Calculated properties

Q: What does r²SCAN give for LaAuGe in P6_3mc (under 2 GPa pressure)?
A: The unit-cell parameter a is 4.471 Å, the unit-cell edge length c is 8.098 Å, the theoretical density is 9.679 g/cm3, the mean nearest-neighbour distance is 2.787 Å, the minimum first-shell distance around Ge is 2.597 Å and the distance from germanium to the furthest atom in its first coordination sphere is 2.597 Å.
Experimentally, LaAuGe (P63mc) at ambient pressure has a = 4.462, c = 8.161 Å (diffraction).

Task: estimate the GGA-PBEsol result for B3 beryllium telluride.
Answer: unit-cell parameter a 5.612 Å, theoretical density 5.133 g/cm3, mean nearest-neighbour distance 2.430 Å and average distance between Be and its 4 nearest neighbours 2.430 Å
Measurements on it find a = 5.59 Å (zincblende) and a density of 5.09 g/cm³ (zincblende, calculated density).

Task: estimate the GGA-PBEsol result for LiZnP in F-43m (at 6 GPa).
Answer: unit-cell parameter a 5.538 Å, theoretical density 4.039 g/cm3, mean nearest-neighbour distance 2.398 Å, minimum first-shell distance around Zn 2.398 Å, distance from zinc to the furthest atom in its first coordination sphere 2.398 Å and relative volume change -7.004 %
Measurements on LiZnP (F-43m) at ambient pressure find a = 5.779 Å (experimental value quoted from Pearson's Handbook).

Task: estimate the GGA-PBEsol result for GaBP2 in P3m1 (under biaxial strain of -1% in the (0001) plane).
Answer: unit-cell parameter a 3.452 Å, unit-cell edge length c 5.924 Å, theoretical density 3.870 g/cm3, mean nearest-neighbour distance 2.066 Å, minimum first-shell distance around Ga 2.238 Å and distance from gallium to the furthest atom in its first coordination sphere 2.330 Å

Q: What does GGA-PBEsol give for cadmium telluride in Cmc2_1?
A: The unit-cell parameter a is 4.588 Å, the b-axis lattice constant is 7.938 Å, the unit-cell edge length c is 7.521 Å, the theoretical density is 5.820 g/cm3, the mean nearest-neighbour distance is 2.811 Å and the average distance between Te and its 4 nearest neighbours is 2.812 Å.
In experiments on CdTe (phase not stated), the density is 5.87 g/cm³ (4 K).

Q: What does GGA-PBEsol give for hexagonal lanthanum oxide in P-3m1 (-1.2% strain applied along the [0001] axis)?
A: The unit-cell parameter a is 3.922 Å, the unit-cell edge length c is 5.973 Å, the theoretical density is 6.800 g/cm3, the mean nearest-neighbour distance is 2.422 Å, the minimum first-shell distance around O is 2.355 Å and the distance from oxygen to the furthest atom in its first coordination sphere is 2.694 Å.
Measurements on unstrained La2O3 (P-3m1) find a = 3.938 Å and a density of 6.51 g/cm³ (approximate).

Q: What does GGA-PBEsol give for ordered Cd0.5Hg0.5S in P3m1 (under 6 GPa pressure)?
A: The unit-cell parameter a is 4.036 Å, the unit-cell edge length c is 6.571 Å, the theoretical density is 6.756 g/cm3, the mean nearest-neighbour distance is 2.465 Å, the minimum first-shell distance around S is 2.459 Å and the distance from sulfur to the furthest atom in its first coordination sphere is 2.480 Å.

Task: estimate the GGA-PBEsol result for carobbiite (potassium fluoride).
Answer: unit-cell parameter a 5.292 Å, theoretical density 2.604 g/cm3, mean nearest-neighbour distance 2.646 Å and average distance between K and its 6 nearest neighbours 2.646 Å
Experimentally, KF (Fm-3m) has a = 5.348 Å (cubic NaCl) and a density of 2.48 g/cm³ (carobbiite).

Task: estimate the r²SCAN result for L12 Pt3Sn.
Answer: unit-cell parameter a 4.025 Å, theoretical density 17.93 g/cm3, mean nearest-neighbour distance 2.846 Å, minimum first-shell distance around Sn 2.846 Å and distance from tin to the furthest atom in its first coordination sphere 2.846 Å
Experimentally, it has a = 3.993 Å (ordered Cu3Au type).

Task: estimate the GGA-PBEsol result for Hf2N2S in P-3m1.
Answer: unit-cell parameter a 3.553 Å, unit-cell edge length c 6.344 Å, theoretical density 9.983 g/cm3, mean nearest-neighbour distance 2.235 Å, minimum first-shell distance around S 2.780 Å and distance from sulfur to the furthest atom in its first coordination sphere 3.094 Å

Task: estimate the GGA-PBEsol result for NbSiAs in P4/nmm (+1% biaxial strain in the (001) plane).
Answer: unit-cell parameter a 3.509 Å, unit-cell edge length c 7.837 Å, theoretical density 6.742 g/cm3, mean nearest-neighbour distance 2.610 Å, minimum first-shell distance around As 2.689 Å and distance from arsenic to the furthest atom in its first coordination sphere 3.049 Å
In experiments on unstrained NbSiAs (P4/nmm), a = 3.491, c = 7.899 Å (diffraction).

Task: estimate the GGA-PBEsol result for B3N2As in I-4m2.
Answer: unit-cell parameter a 2.833 Å, unit-cell edge length c 12.14 Å, theoretical density 4.615 g/cm3, mean nearest-neighbour distance 1.699 Å, minimum first-shell distance around As 1.956 Å and distance from arsenic to the furthest atom in its first coordination sphere 1.956 Å

Q: What does GGA-PBEsol give for ordered ZnS0.5Te0.5 in P3m1 (under biaxial strain of +3% in the (0001) plane)?
A: The unit-cell parameter a is 4.157 Å, the unit-cell edge length c is 6.531 Å, the theoretical density is 4.934 g/cm3, the mean nearest-neighbour distance is 2.426 Å, the minimum first-shell distance around Te is 2.594 Å and the distance from tellurium to the furthest atom in its first coordination sphere is 2.634 Å.

Task: estimate the GGA-PBEsol result for half-Heusler TiPdGe.
Answer: unit-cell parameter a 5.885 Å, theoretical density 7.394 g/cm3, mean nearest-neighbour distance 2.548 Å, minimum first-shell distance around Pd 2.548 Å and distance from palladium to the furthest atom in its first coordination sphere 2.548 Å

Q: What does r²SCAN give for Al3BN2P2 in P-4m2?
A: The unit-cell parameter a is 3.320 Å, the unit-cell edge length c is 9.324 Å, the theoretical density is 2.936 g/cm3, the mean nearest-neighbour distance is 1.956 Å, the minimum first-shell distance around N is 1.929 Å and the distance from nitrogen to the furthest atom in its first coordination sphere is 1.945 Å.

Q: What does GGA-PBEsol give for Cu2Al3 in P-3m1?
A: The unit-cell parameter a is 4.098 Å, the unit-cell edge length c is 4.984 Å, the theoretical density is 4.766 g/cm3, the mean nearest-neighbour distance is 2.456 Å, the minimum first-shell distance around Al is 2.446 Å and the distance from aluminum to the furthest atom in its first coordination sphere is 2.943 Å.
Experiment gives Cu2Al3 (P-3m1) a = 4.106, c = 5.094 Å (powder).

Task: estimate the GGA-PBEsol result for magnesite (magnesium carbonate) (under biaxial strain of -1% in the (0001) plane).
Answer: unit-cell parameter a 4.602 Å, unit-cell edge length c 15.01 Å, theoretical density 3.052 g/cm3, mean nearest-neighbour distance 1.450 Å, minimum first-shell distance around C 1.291 Å and distance from carbon to the furthest atom in its first coordination sphere 1.291 Å
Experimentally, unstrained MgCO3 (hexagonal, R-3c) has a density of 2.96 g/cm³ (293 K). Experimentally, unstrained MgCO3 (magnesite, R-3c) has a = 4.633, c = 15.013 Å (single crystal, natural crystal).

Task: estimate the GGA-PBEsol result for rutile rhodium dioxide (under biaxial strain of -4.5% in the (110) plane).
Answer: unit-cell parameter a 4.430 Å, unit-cell edge length c 2.940 Å, theoretical density 7.784 g/cm3, mean nearest-neighbour distance 1.884 Å, minimum first-shell distance around Rh 1.839 Å and distance from rhodium to the furthest atom in its first coordination sphere 1.963 Å
Measurements on unstrained RhO2 (P42/mnm) find a = 4.486, c = 3.088 Å (powder) and a density of 7.19 g/cm³.

Task: estimate the GGA-PBEsol result for KMgSb in P4/nmm.
Answer: unit-cell parameter a 4.781 Å, unit-cell edge length c 8.219 Å, theoretical density 3.274 g/cm3, mean nearest-neighbour distance 3.141 Å and average distance between K and its 13 nearest neighbours 3.824 Å
Measurements on KMgSb (P4/nmm) find a = 4.812, c = 8.202 Å.

Q: What does GGA-PBEsol give for ferroelectric LiTaO3 in R3c?
A: The unit-cell parameter a is 5.144 Å, the unit-cell edge length c is 13.78 Å, the theoretical density is 7.442 g/cm3 and the mean nearest-neighbour distance is 1.945 Å.
Experiment gives LiTaO3 (R3c) a = 5.159, c = 13.745 Å (powder XRD) and a density of 7.45 g/cm³ (trigonal, single crystal, 298 K).

Task: estimate the GGA-PBEsol result for alpha-Ta2C in P-3m1 (-1.2% biaxial strain in the (0001) plane).
Answer: unit-cell parameter a 3.058 Å, unit-cell edge length c 4.957 Å, theoretical density 15.47 g/cm3, mean nearest-neighbour distance 2.167 Å, minimum first-shell distance around C 2.167 Å and distance from carbon to the furthest atom in its first coordination sphere 2.167 Å
Experimentally, unstrained Ta2C (P-3m1) has a density of 15.1 g/cm³ (298 K). Experimentally, unstrained Ta2C (hcp, P-3m1) has a = 3.105, c = 4.944 Å.

Q: What does r²SCAN give for delafossite CuRhO2 in R-3m?
A: The unit-cell parameter a is 3.089 Å, the unit-cell edge length c is 17.07 Å, the theoretical density is 7.008 g/cm3, the mean nearest-neighbour distance is 1.887 Å, the minimum first-shell distance around Rh is 2.051 Å and the distance from rhodium to the furthest atom in its first coordination sphere is 2.051 Å.
As measured, it has a = 3.08, c = 17.09 Å.

Task: estimate the GGA-PBEsol result for antifluorite Li2Se in Fm-3m (+2% biaxial strain in the (111) plane).
Answer: unit-cell parameter a 6.009 Å, theoretical density 2.844 g/cm3, mean nearest-neighbour distance 2.567 Å, minimum first-shell distance around Li 2.567 Å, distance from lithium to the furthest atom in its first coordination sphere 2.614 Å and lattice strain Δd/d0 of the (111) planes -0.882 %
Experiment gives unstrained Li2Se (cF12, Fm-3m) a = 6.01 Å. Experiment gives unstrained Li2Se (fluorite, Fm-3m) a density of 2.83 g/cm³ (X-ray).

Task: estimate the GGA-PBEsol result for rock-salt hafnium carbide (under 4 GPa pressure).
Answer: unit-cell parameter a 4.583 Å, theoretical density 13.14 g/cm3, mean nearest-neighbour distance 2.291 Å, minimum first-shell distance around C 2.291 Å, distance from carbon to the furthest atom in its first coordination sphere 2.291 Å and relative volume change -1.549 %
In experiments on HfC (B1, Fm-3m) at ambient pressure, a = 4.648 Å. In experiments on HfC (face-centred cubic, Fm-3m) at ambient pressure, the density is 12.7 g/cm³ (theoretical density).

Q: What does GGA-PBEsol give for rock-salt zirconium carbide?
A: The unit-cell parameter a is 4.671 Å, the theoretical density is 6.727 g/cm3 and the mean nearest-neighbour distance is 2.336 Å.
Measurements on it find a = 4.69 Å (face-centred cubic) and a density of 6.56 g/cm³ (cubic, theoretical).

Task: estimate the GGA-PBEsol result for fcc calcium in Fm-3m.
Answer: unit-cell parameter a 5.455 Å, theoretical density 1.640 g/cm3, mean nearest-neighbour distance 3.857 Å and average distance between Ca and its 12 nearest neighbours 3.857 Å
Experimentally, Ca (Fm-3m) has a = 5.582 Å (face-centered cubic, 298 K) and a density of 1.55 g/cm³ (α, 300 K).

Q: What does GGA-PBEsol give for Na in Im-3m?
A: The unit-cell parameter a is 4.171 Å, the theoretical density is 1.052 g/cm3 and the mean nearest-neighbour distance is 3.612 Å.
In the lab, Na (Im-3m) shows a = 4.28 Å (bcc, 298 K) and a density of 0.9712 g/cm³ (298 K).

Task: estimate the GGA-PBEsol result for Y2C in R-3m (-1% biaxial strain in the (0001) plane).
Answer: unit-cell parameter a 3.526 Å, unit-cell edge length c 18.35 Å, theoretical density 4.787 g/cm3, mean nearest-neighbour distance 2.439 Å, minimum first-shell distance around Y 2.439 Å and distance from yttrium to the furthest atom in its first coordination sphere 2.439 Å
In the lab, unstrained Y2C (anti-CdCl2 type, R-3m) shows a = 3.617, c = 17.96 Å.

Q: What does GGA-PBEsol give for WC-type molybdenum phosphide?
A: The unit-cell parameter a is 3.208 Å, the unit-cell edge length c is 3.171 Å, the theoretical density is 7.458 g/cm3 and the mean nearest-neighbour distance is 2.438 Å.
In experiments on MoP (P-6m2), a = 3.226 Å (WC-type hexagonal, single crystal, 300 K, single-crystal X-ray diffraction) and the density is 7.34 g/cm³.

Q: What does GGA-PBEsol give for BaCu2Se2 in I4/mmm?
A: The unit-cell parameter a is 3.989 Å, the unit-cell edge length c is 12.94 Å, the theoretical density is 6.810 g/cm3 and the mean nearest-neighbour distance is 2.648 Å.
As measured, it has a = 4.04, c = 13.185 Å (diffraction).

Q: What does GGA-PBEsol give for TiCoCu2 in P4mm?
A: The unit-cell parameter a is 3.037 Å, the unit-cell edge length c is 5.245 Å, the theoretical density is 8.027 g/cm3 and the mean nearest-neighbour distance is 2.449 Å.

Q: What does GGA-PBEsol give for tetragonal lead titanate (under biaxial strain of -1% in the (001) plane)?
A: The unit-cell parameter a is 3.823 Å, the theoretical density is 7.811 g/cm3, the mean nearest-neighbour distance is 1.982 Å, the minimum first-shell distance around Pb is 2.479 Å, the distance from lead to the furthest atom in its first coordination sphere is 2.778 Å and the lattice strain Δd/d0 of the (001) planes is 3.540 %.
Experimentally, unstrained PbTiO3 (perovskite, P4mm) has a density of 8.014 g/cm³ (from unit-cell volume). Experimentally, unstrained PbTiO3 (tetragonal perovskite, P4mm) has a = 3.905 Å (293 K).